DFT results

compound  symmetry  system  observed  theory  remark  result
orthorhombic SrCuO2  Cmcm, #63  (001) surface plane, slab thickness = 4.0 Å  bulk SrCuO2 (Cmcm): band gap = 1.42 eV (single crystal, 300 K, polarized absorption)  PBE  -  calculated band gap 0.4 eV
trigonal Ge2SbGaTe5  P3m1, #156  neutral antisite germanium on the antimony sublattice, supercell of 36 atoms  -  rVV10  -  density of states within about 0.4 eV of the Fermi level 0.389 states/eV per atom
CoPd  P-6m2  (11-20) surface, 9.3 Å film  -  PBEsol  -  density of states within about 0.2 eV of the Fermi level 1.256 states/eV per atom; spin polarisation near the Fermi level -78.04 %; largest spin moment on one atom 1.984 μB
monoclinic In3AlAs4  Cm, #8  (010) surface plane, slab thickness = 4.2 Å  -  LDA  -  ionization potential 5.4 eV
Sn2GeSi  R3m  -  -  r²SCAN  doubtful: it includes the strain energy of another functional's geometry  formation energy 0.2 eV per atom
TaAs  I41md  -  -  LDA  -  formation energy -0.6 eV per atom
In2Te2S  Cm  -  -  LDA  -  density of states within about 0.4 eV of the Fermi level 0.119 states/eV per atom; energy of mixing from In2Te3 and In2S3 in the Imm2 structure 24.48 meV/atom
tetragonal LiGe  I41/a, #88  (110) surface plane, slab thickness = 7.0 Å  -  PBEsol  doubtful: it includes the strain energy of another functional's geometry  surface energy 0.6 J/m²
rhombohedral InGaZnO4  R3m, #160  neutral antisite gallium on the indium sublattice, 28-atom cell, chemical potentials of the pure elements  -  PBE  doubtful: it includes the strain energy of another functional's geometry  formation energy -0.5 eV
alpha-LiGaO2  R-3m  neutral Li vacancy, 28-atom cell  undoped LiGaO2 (Pna21): band gap = 5.6 eV (powder, optical band gap)  PBE  -  calculated widest gap near the Fermi level 4.361 eV; calculated gap between filled and empty levels 0.000 eV
trigonal Sc3GaB5Al3N12  P31m, #157  -  -  optB86b-vdW  doubtful: it includes the strain energy of another functional's geometry  energy of mixing from ScGa2AlN4 and ScB2AlN4 in the P3m1 structure -5.092 meV/atom
hexagonal TlSe  P63/mmc, #194  (10-10) surface plane, slab thickness = 4.5 Å  -  PBE  doubtful  density of states within about 0.2 eV of the Fermi level 0.573 states/eV per atom
gamma-InSe  -  -  -  PBE+D3(BJ)  -  volume 29 Å³ per atom
Mo  -  (111) film, about 13 Å thick, with In for the outermost Mo  -  PW91  -  work function 4.4 eV
hexagonal VNbC2  P-6m2, #187  (11-20) surface plane, slab thickness = 4.5 Å  -  PBEsol  -  density of states within about 0.2 eV of the Fermi level 0.716 states/eV per atom
trigonal CdSnMoO6  P312, #149  neutral interstitial hydrogen atom, supercell of 27 atoms  -  PW91  -  net spin moment of the cell 0.993 μB; largest spin moment on one atom 0.295 μB
rhombohedral Al4C3  -  -  formation enthalpy = -208.8 kJ/mol (298 K)  WC  doubtful: it includes the strain energy of another functional's geometry  formation energy -0.1 eV per atom
monoclinic In3Ga2AlN6  Cm, #8  silicon substituting for gallium (site 1 of 2), 1 of 6 replaced  -  BLYP+D3  doubtful: it includes the strain energy of another functional's geometry  substitution energy -0.6 eV
tetragonal Co2NiSi6  I4/mmm, #139  (101) surface plane, slab thickness = 14.8 Å  -  PBEsol  -  work function 4.8 eV
orthorhombic CaZrO3  -  -  -  PBE  -  calculated band gap 4.0 eV
orthorhombic MgCdHgTe3  C222, #21  -  -  PET-MAD-S 1.6+D3(BJ) (machine-learned potential)  -  bulk modulus 40 GPa
cubic BaPtGe  P213, #198  (001) surface plane, slab thickness = 10.3 Å  -  SCAN  -  density of states within about 0.2 eV of the Fermi level 0.536 states/eV per atom
TiSnSe3S  -  freestanding sheet  -  PET-MAD-S 1.6 (machine-learned potential)  -  energy of mixing from TiSnS4 and TiSnSe4 as such sheets -2.123 meV/atom
AlB2-type ZrB2  P6/mmm  -  volume = 10.18 Å³/atom (diffraction)  PBE  -  volume 10 Å³ per atom
rock-salt NaCl  Fm-3m  (001) surface, 5.6 Å film  surface energy = 0.3 J/m² ((001) face, extrapolated to 0 K, cleavage or contact angle)  PBE  doubtful: it includes the strain energy of another functional's geometry  surface energy 0.1 J/m²
CuGaSSe  Cc  (010) surface, 7.7 Å film  -  HSE06  -  electron affinity 3.6 eV
orthorhombic Ru2CoAl3  Cmmm, #65  neutral vacancy on the ruthenium sublattice, 24-atom cell, chemical potentials of the pure elements  -  MACE-MPA-0 (machine-learned potential)  -  formation energy 1.6 eV
cubic Y2CuAu  Fm-3m, #225  -  -  CHGNet 0.3.0 (machine-learned potential)  -  energy of mixing from YCu and YAu in the Pm-3m structure -7.053 meV/atom
H2CuSO5  P-1  N substituting for O (site 2 of 5), 10% N  -  PBE+U+D3(BJ)  doubtful  net spin moment of the cell 1 μB; largest spin moment on one atom 0.745 μB
anatase (TiO2)  -  neutral vacancy on the oxygen sublattice, supercell of 30 atoms  -  r²SCAN  doubtful: the moment doesn't fit the electron count, so bands are partly filled on this k-mesh  net spin moment of the cell 0.951 μB; largest spin moment on one atom 0.151 μB
TiSe  Pnma  -  -  PBE  -  density of states within about 0.2 eV of the Fermi level 0.579 states/eV per atom
rock salt TaC  Fm-3m, #225  (001) surface plane, slab thickness = 4.4 Å  -  MS2  -  density of states within about 0.2 eV of the Fermi level 0.361 states/eV per atom